First-principles data

Mg₃Zn₃S₂Se₄ in P3m1, no. 156; HSE06; formation enthalpy: -1.2 eV per atom
YSi2 in P6/mmm, +2.25% shear strain between [1-100] and [11-20]; SOGGA; calculated energy gap: 0.0 eV [expt.: unstrained YSi2 (phase not stated): band gap = 0 eV (metallic, no gap)]
Pb₃MgSe₄ in R-3m, no. 166; PET-OMAD-S (machine-learned potential); polycrystalline shear modulus in the Voigt-Reuss-Hill approximation: 23.14 GPa; Young's modulus (Voigt–Reuss–Hill average): 60.29 GPa; elastic tensor component C11: 76.06 GPa; elastic tensor component C12: 31.43 GPa; elastic tensor component C13: 42.23 GPa; elastic tensor component C33: 75.77 GPa
Ge5Te6 in R-3m; r2SCAN+rVV10; mean atomic volume: 27 Å^3/atom
SrPb₂SnTe₄ in P4/mmm, no. 123; r2SCAN; cell length a: 4.621 Å; unit cell dimension c: 13.18 Å; density: 6.675 g/cm^3; avg. NN distance r_NN: 3.237 Å; distance from tin to the closest atom in its first coordination shell: 3.205 Å; maximum first-shell Sn–neighbour separation r_max: 3.268 Å
Y₃N₂ in R-3m, no. 166; PBEsol; mean atomic volume: 18 Å^3/atom
NbNi₃Si₂ in C2/m, no. 12; PET-OMat-S (machine-learned potential) (remark: without LO-TO splitting); highest optical phonon frequency at Γ: 478 cm⁻¹
Ti₂GeAs₃ in P-4m2, no. 115, in the unit cell of Hf₂GeAs₃; r2SCAN; average DOS within approximately ±0.2 eV of the Fermi level: 0.412 states/eV per atom
Sb₂Ga₂STe₅ in Cm, no. 8; SG4; calculated energy gap: 0.0 eV
ordered Al₂Te₀.₇₅Se₀.₂₅ in Amm2, no. 38; HSE06 (remark: doubtful: it includes the strain energy of another functional's geometry); formation enthalpy: 0.0 eV per atom
CsTlPdSe₂ in Imm2, no. 44; SCAN; m_e*: 0.66 m_0
NbIr₂ in P6/mmm, no. 191; WC; average DOS within approximately ±0.2 eV of the Fermi level: 1.097 states/eV per atom; mean Fermi velocity ⟨v_F⟩: 4.726 10⁵ m/s
Ca3CdO in Pm-3m; r2SCAN+rVV10; average DOS within approximately ±0.2 eV of the Fermi level: 0.522 states/eV per atom
CuPt-ordered GaP₀.₅As₀.₅; PBEsol; m_e*: 0.08 m_0
high-pressure clinoenstatite (MgSiO₃) in C2/c, no. 15; TASK; m_e*: 0.46 m_0
BaCa₃Mg₄P₄H₄ in I4mm, no. 107; vdW-DF2 (remark: doubtful: it includes the strain energy of another functional's geometry); formation enthalpy: -0.9 eV per atom
CuIn₂Bi in R3m, no. 160; AM05; average DOS within approximately ±0.2 eV of the Fermi level: 0.447 states/eV per atom; mean Fermi velocity ⟨v_F⟩: 8.920 10⁵ m/s
C₃₄H₄₂N₆NiS₄ in P-1, no. 2, external pressure of 3 GPa; vdW-DF-C09 (remark: doubtful: the cell isn't fully relaxed); calculated E_g (direct): 0.447 eV
AgIrS2 in P-3m1; TM; mean atomic volume: 17 Å^3/atom
MgBeHg2Te4 in P3m1; HLE17; m_e*: 0.10 m_0
PbSiN₂ in I-42d, no. 122; HSE06; density: 8.121 g/cm^3; avg. NN distance r_NN: 1.971 Å; cell length a: 5.388 Å; unit cell dimension c: 7.417 Å; mean Pb-site bond distance (CN = 4): 2.655 Å
C₈H₂₆Ga₂N₄ in P-1, no. 2; r2SCAN+rVV10; mean atomic volume: 8 Å^3/atom [expt.: volume = 9.65 Å³/atom (213 K, diffraction)]
GaBr2 in C2/m; LAK; strong-absorption onset (α = 10 μm⁻¹): 3.581 eV; reflectance R at λ = 589 nm: 12.69 %; refractive index at a wavelength of 589 nm: 2.107; absorption index k at 589 nm: 0.000; refractive index at a wavelength of 193 nm: 2.054; absorption index k at 193 nm: 0.946
ScVTa₂O₈ in P2, no. 3; PBEsol; magnetic moment per atom: 0.2 μ_B/atom
SrTiV2O8 in P-3m1, +3.6% biaxial strain in the (11-20) plane; PBEsol; mean atomic volume: 15 Å^3/atom
NbTi₂Si₃C₆ in P3m1, no. 156; PBEsol; calculated energy gap: 0.0 eV
Sr3Ta2O8 in R-3m, +1% uniaxial strain along [1-100]; MACE-MPA-0 (machine-learned potential); mean atomic volume: 17 Å^3/atom
Ga₅InN₆ in Pmm2, no. 25; r2SCAN; shear sound speed (polycrystalline): 3.973 km/s; Debye temperature from elastic wave velocities: 574.1 K
C₅H₈NO₃PS in P2₁/c, no. 14, external pressure of 1.5 GPa; r2SCAN+D4 (remark: doubtful); m_e*: 6.93 m_0
B2 IrAl in Pm-3m, no. 221, ε_[110] = +1%, uniaxial; LDA; mean atomic volume: 13 Å^3/atom
CrFeIr₂ in Pmmm, no. 47, (001)-plane biaxial strain: +3%, cell clamped out of plane; PBEsol (remark: doubtful); avg. NN distance r_NN: 2.653 Å; distance from chromium to the closest atom in its first coordination shell: 2.656 Å; maximum first-shell Cr–neighbour separation r_max: 2.729 Å
ordered Zr₀.₂Ti₀.₈Te₂ in P-3m1, no. 164; r2SCAN; average DOS within approximately ±0.4 eV of the Fermi level: 0.450 states/eV per atom